Computed values

rhombohedral TaNb4C5 (space group R-3m, No. 166) by LAK => theoretical band gap 0.00 eV
Bi3SbTe6 (space group R3m), -2% biaxial strain in the (0001) plane by PBE+D3(BJ) => theoretical band gap 0.27 eV
A15 trichromium silicide, shear strain of +2.25% between the [110] and [001] directions by DFT-LDA => theoretical band gap 0.00 eV [observed: unstrained Cr3Si (A15, Pm-3n): band gap = 0 eV (metallic, no gap)]
monoclinic CoNi3GeSi3 (space group Pm, No. 6), lattice parameters set to CoPt3GeSi3 values by GGA-PBEsol => theoretical band gap 0.00 eV
rhombohedral Zr3Mo2N5 (space group R-3m, No. 166), at p = 2 GPa by GGA-PBE => theoretical band gap 0.00 eV
rhombohedral HfZrSe4 (space group R-3m, No. 166) by LDA+SOC => theoretical band gap 0.00 eV
orthorhombic Hf2ZrVO8 (space group Pmm2, No. 25) by rSCAN => theoretical band gap 0.00 eV
monoclinic In3GaN4 (space group Pm, No. 6), shear strain of +4.5% between the [001] and [010] directions by HSE03 => theoretical band gap 0.80 eV
tetragonal NiPtAg2Cu4 (space group P4/mmm, No. 123), (001) in-plane biaxial strain of -2.4% by r²SCAN => theoretical band gap 0.00 eV
monoclinic SnGe3Se2Te2 (space group Pm, No. 6) by r²SCAN+rVV10 => theoretical band gap 0.39 eV
cubic potassium fluoride (space group Fm-3m, No. 225) by GW (G0W0@LDA) => theoretical band gap 10.18 eV [observed: band gap = 10.8 eV]
monoclinic CsK3Se6 (space group Cm, No. 8) by RPBE => theoretical band gap 0.77 eV